When Ba3Sb2O3 in P63mc is calculated with HSE06, the computed direct band gap is 1.79 eV.
When γ-Ge3N4 in Fd-3m is calculated with HSE06, the computed direct band gap is 3.51 eV.
When beta-AgI in P63mc is calculated with HSE06, the computed direct band gap is 2.53 eV. When it is measured, the band gap is 2.8 eV (wurtzite, 300 K).
We ran HSE06 on RbCaSb in P4/nmm and found that its computed direct band gap is 2.39 eV.
When chalcopyrite BeCN2 in I-42d is calculated with HSE06, the computed direct band gap is 5.17 eV.
When CsBS2 in P-6m2 is calculated with HSE06, the computed direct band gap is 2.97 eV.
When SrThOS2 in P4/nmm is calculated with r²SCAN+rVV10, the computed direct band gap is 1.71 eV.
When K2SnTe2 in Pnma is calculated with HSE06, the computed direct band gap is 1.61 eV.
When Ba3Ta6Si4O26 in P-62m is calculated with HSE06, the computed direct band gap is 4.65 eV.
We ran HSE06 on ordered AlTe0.5Se0.5 in P21/m and found that its computed direct band gap is 1.90 eV.
When NaNi3O6 in C2/m is calculated with r²SCAN, the computed direct band gap is 0.70 eV.
We ran HSE06 on ordered As2Te0.5Se2.5 in P21 and found that its computed direct band gap is 2.06 eV.
We ran HSE06 on chalcopyrite ZnSiAs2 and found that its computed direct band gap is 1.75 eV. In experiments on ZnSiAs2 (I-42d), the smallest direct gap is 2.13 eV (chalcopyrite, 300 K, A transition, pseudodirect material).
When AuGaO2 in P63/mmc is calculated with HSE06, the computed direct band gap is 2.64 eV.
We ran HSE06 on Na2Sn2S3 in C2/c and found that its computed direct band gap is 1.47 eV.
We ran HSE06 on Sr2Pb2Ti3O10 in Fmm2 and found that its computed direct band gap is 3.56 eV.
When K2LiTlCl6 in Fm-3m is calculated with HSE06, the computed direct band gap is 2.96 eV.
We ran HSE06 on BeNiF6 in P21/c and found that its computed direct band gap is 3.64 eV.
We ran r²SCAN+rVV10 on ordered CuBr0.5Cl0.5 in I-42d and found that its computed direct band gap is 0.93 eV.
When ordered BTe0.25Se0.75 in Pm is calculated with HSE06+D3, the computed direct band gap is 2.47 eV and the ρ is 5.08 g/cm³.
When vacancy-ordered double perovskite Cs2HfBr6 in Fm-3m is calculated with HSE06, the computed direct band gap is 4.39 eV.
We ran HSE06 on Li2GeMoO6 in R3 and found that its computed direct band gap is 3.79 eV.
We ran r²SCAN on La2PO2 in Cmce and found that its computed direct band gap is 1.57 eV.
We ran r²SCAN on PbCu2SiS4 in P31 and found that its computed direct band gap is 1.70 eV.
We ran HSE06 on cubic perovskite CsCaF3 in Pm-3m and found that its computed direct band gap is 9.35 eV.
When brannerite-type ZnV2O6 in C2/m is calculated with r²SCAN, the computed direct band gap is 2.66 eV. In the lab, ZnV2O6 (C2/m) shows a smallest direct gap of 2.6 eV (powder, diffuse reflectance).
We ran HSE06 on Na2RaSrAs2 in P4/nmm and found that its computed direct band gap is 1.03 eV.
When SrCeN2 in R-3m is calculated with r²SCAN+rVV10, the computed direct band gap is 1.45 eV.
We ran HSE06+D3 on Li3Bi in Fm-3m and found that its computed direct band gap is 2.35 eV, its ρ is 5.77 g/cm³ and its signed distance to the hull of all other phases (positive above) is -95 meV atom⁻¹. Experimentally, it has a density of 5.03 g/cm³ (cubic, X-ray).
When CdAl2Te4 in P-42m is calculated with HSE06+D3, the computed direct band gap is 2.36 eV, the ρ is 5.23 g/cm³ and the signed distance to the hull of all other phases (positive above) is 19 meV atom⁻¹. Measurements on CdAl2Te4 (tetragonal) find a density of 5.1 g/cm³ (experimental density).
When Sc2CI2 in R-3m is calculated with HSE06, the computed direct band gap is 1.93 eV.
We ran HSE06 on beta-SO3 and found that its computed direct band gap is 7.59 eV.